Crystal & Space group & System & Method & Remark & Result & measured \\
\hline
FePt2Ni & P4/mmm, tetragonal & under uniaxial strain of -1.5% in the [001] direction & DFT (r2SCAN) & - & mean transverse strain ε_trans 0.545 % & - \\
Ru & Fm-3m, cubic & - & hybrid DFT (HSE06) & doubtful: it includes the strain energy of another functional's geometry & structural energy difference ΔE relative to the hcp phase 122.6 meV/atom & - \\
Föppl-structure LiO & - & +0.8% isotropic strain within the (0001) plane & TASK & - & calculated bandgap 3.4 eV & unstrained LiO (P63/mmc): optical gap 3.0 eV (powder, 295 K, UV/Vis diffuse reflectance) \\
Ta2TiRh9 & P-3m1, trigonal & - & DFT (PBEsol) & - & V/N 14 Å³/atom & - \\
hexagonal Al4SiC4 & - & -1.5% isotropic strain within the (0001) plane & hybrid DFT (HSE06) & - & calculated bandgap 1.9 eV & unstrained Al4SiC4 (hexagonal wurtzite-type Al4SiC4, P63mc): band gap 2.5 eV (phase modulated spectroscopic ellipsometry) \\
zinc-blende CdS & - & - & DFT (PBEsol) & - & density 4.835 g/cm^3; average nearest-neighbor distance ⟨dNN⟩ 2.526 angstrom; lattice parameter a 5.833 angstrom; average of the 4 shortest interatomic distances from the Cd site 2.526 angstrom & density 4.82 g/cm³ (cubic), a = 5.82 Å (zincblende, synthetic) \\
LiHg2AlSe4 & I-4, tetragonal & - & DFT (PBEsol) & - & min. optical phonon freq. at Γ (imag. as negative) 28.49 cm-1 & - \\
HfTaSi & P4/nmm, tetragonal & - & optB88-vdW & - & formation energy per atom -0.6 eV atom⁻¹ & - \\
Ta2WIr & Fm-3m, cubic & - & DFT (PBEsol) & - & D(E) averaged from about 0.2 eV below to about 0.2 eV above EF 0.692 states/eV per atom; average Fermi velocity 4.624 10⁵ m/s; Hill-averaged shear modulus GH 115.5 GPa; isotropic Young's modulus in the Voigt–Reuss–Hill (VRH) scheme 304.5 GPa; C11 414.8 GPa; C12 212.5 GPa & - \\
Li2AlGaS3Se & P1, triclinic & - & hybrid DFT (HSE06) & doubtful: it includes the strain energy of another functional's geometry & enthalpy of mixing ΔH_mix from the C2 end members Li2Ga2S3Se and Li2Al2S3Se 0.579 meV/atom & - \\
PtGeSe & Pca21, orthorhombic & - & DFT (PBEsol) & - & min. optical phonon freq. at Γ (imag. as negative) 97.52 cm-1; Tr(κL)/3 at 300 K 17.34 W m-1 K-1; average lattice thermal conductivity of the isotopically pure crystal at 300 K 17.82 W m-1 K-1 & - \\
Al3P2As & C222, orthorhombic & pressure: 3 GPa & PET-OMat-S (machine-learned potential) & - & Tr(κL)/3 at 300 K 37.76 W m-1 K-1; average lattice thermal conductivity of the isotopically pure crystal at 300 K 37.76 W m-1 K-1 & - \\
NiIr2 & P-3m1 & - & r2SCAN+rVV10 & - & magnetic moment 0.2 Bohr magnetons per atom & - \\
Ta3W4Ru & Pmm2, orthorhombic & - & DFT (r2SCAN) & - & V/N 17 Å³/atom & - \\
Ga3AlAs3Sb & R3m, rhombohedral & - & DFT (LDA) & - & B0 67 GPa & - \\
KTe & P63/mmc, hexagonal & - & hybrid DFT (HSE06) & - & lattice parameter a 5.626 angstrom; c-axis lattice parameter 12.48 angstrom; density 3.237 g/cm^3; average nearest-neighbor distance ⟨dNN⟩ 3.199 angstrom & a = 5.654, c = 12.339 Å (diffraction) \\